DFT results

Calculations on Ta2MnCo3 (P63/mmc) with r2SCAN+rVV10 yield a bulk modulus of 181 GPa.

With r²SCAN, we obtain for Ni₃TlBiS₂ (R-3m) a bulk modulus of 77 GPa.

Calculations on V2Mn2C3 (R-3m) with r²SCAN yield a bulk modulus of 233 GPa.

Calculations on Mg2SiO4 (Fddd) with r²SCAN yield a bulk modulus of 116 GPa. Experimentally, Mg2SiO4 (forsterite, Pnma) has a bulk modulus of 128.2 GPa (adiabatic).

With r²SCAN, we obtain for NaGdCr₄S₈ (Pmn2₁) a bulk modulus of 86 GPa.

Calculations on Lu₂ScFe₂Si₃ (Cmcm) with r²SCAN yield a bulk modulus of 104 GPa.

With r²SCAN, we obtain for Ti₃MoAl₂ (Cmmm) a bulk modulus of 142 GPa.

With r2SCAN+U, we obtain for Li₃MnAl₂NbO₇ (P3m1) a bulk modulus of 150 GPa.

Calculations on iron(III) fluoride (FeF₃) (Cmcm) with r2SCAN+U yield a bulk modulus of 59 GPa. Experimentally, FeF3 (R-3c) has a bulk modulus of 12 GPa (powder, high-pressure energy-dispersive X-ray diffraction).

With r2SCAN+U, we obtain for sodium cuprate(III) (NaCuO₂) (Cmcm) a bulk modulus of 56 GPa.

With r²SCAN, we obtain for WRe₂Os₂C (P-6m2) a bulk modulus of 395 GPa.

Calculations on Sc2TiN3 (I4/mmm) with r²SCAN yield a bulk modulus of 235 GPa.

Calculations on BeCdSn₂As₄ (I-42m) with r2SCAN+rVV10 yield a bulk modulus of 65 GPa.

Calculations on antifluorite potassium hexachlororhenate with r2SCAN+rVV10 yield a bulk modulus of 21 GPa. Experimentally, it has a bulk modulus of 16.1 GPa.

With r2SCAN+U, we obtain for Al₃MoO₆ (Pna2₁) a bulk modulus of 167 GPa.

With r²SCAN, we obtain for HgGeSb₂ (I-42d) a bulk modulus of 47 GPa.

With r²SCAN, we obtain for CdI2-type nickel dioxide a bulk modulus of 64 GPa.

Calculations on BaMnNi3ZnInGeAs (P4/nmm) with r²SCAN yield a bulk modulus of 70 GPa.

With r²SCAN, we obtain for Zr₃MnRuAlO (F-43m) a bulk modulus of 153 GPa.

Calculations on NaCa₃Mn₄Te₈ (R-3m) with r²SCAN yield a bulk modulus of 45 GPa.

Calculations on Mg₄CdS₅ (I-4m2) with r²SCAN yield a bulk modulus of 60 GPa.

Calculations on Ti₁₅Mn₈Co₈Ga (I4mm) with r²SCAN yield a bulk modulus of 169 GPa.

Calculations on ZrSnS₃ (Pnma) with r²SCAN yield a bulk modulus of 23 GPa.

With r²SCAN, we obtain for LaY₂H₆ (Immm) a bulk modulus of 77 GPa.